Calculated properties

AuYS2 (P3m1) by GGA-PBE → cell volume per atom 24.7 A^3/atom
CoPtGeSi (P4mm) by GGA-PBEsol → cell volume per atom 13.4 A^3/atom
rhombohedral cadmium tin diarsenide (R-3m), Zn_Cd, 1 in 7 by r²SCAN (remark: doubtful: it includes the strain energy of another functional's geometry) → substitutional energy 0.26 eV
SnGe3Si2N8 (Pm), In substituting for Si (site 1 of 2), 1 in 4 by rSCAN (remark: doubtful: it includes the strain energy of another functional's geometry) → substitutional energy 4.41 eV
(11-20)-oriented rhombohedral InGa3Sb4 surface (R3m), 11.2 Å film by PBE0 → computed band gap 1.61 eV [observed: bulk Ga0.75In0.25Sb (alloy, F-43m): band gap 0.5 eV (polycrystal, 300 K, electrical and optical)]
orthorhombic Sc3GaInN5 (Fmm2) by r²SCAN → electron effective mass m* 0.32 m0
MgCd2Te3 (Imm2), (010) surface, 13.7 Å film by HSE06@PBE → ionization potential (IP) 5.95 eV
(001)-oriented orthorhombic dicalcium cuprate surface (Immm), 12.0 Å film by r2SCAN+D3(BJ) → WF 2.66 eV
W3Ge2Si4 (C2/m), (001) surface, 18.0 Å film by GGA-PBEsol → WF 4.16 eV
orthorhombic LaB4C2 (Amm2), Ce_La, 1 in 4 by GGA-PBE → substitutional energy 0.27 eV
trigonal Al4TeSeS2 (P3m1) by r2SCAN+rVV10 → computed widest band gap in the vicinity of the Fermi level 0.556 eV, computed electronic gap between occupied and empty levels 0.556 eV
orthorhombic ScHO2 (Cmc21), 2D sheet, 1 layer by HSEsol → ionization potential (IP) 6.27 eV
GeSb2Se4 (R3m), sheet, 1 layer by r²SCAN (remark: doubtful) → E_vac − E_CBM 5.52 eV
TlIn (R-3m), Cd substituting for Tl, 1 in 16 by GGA-PBE (remark: doubtful) → DOS within ~0.4 eV of E_F 0.667 states/eV per atom
trigonal In2AlNSb2 (P3m1), Va_In[0] (4-fold site), 24-atom cell, from the pure elements by GGA-PBEsol → E_f 0.42 eV
(11-20)-oriented trigonal magnesium germanium nitride surface (P3m1), 6.4 Å film by HSE06 → computed band gap 2.25 eV [observed: MgGeN2 (Pna21): band gap 4.28 eV (film, optical transmittance)]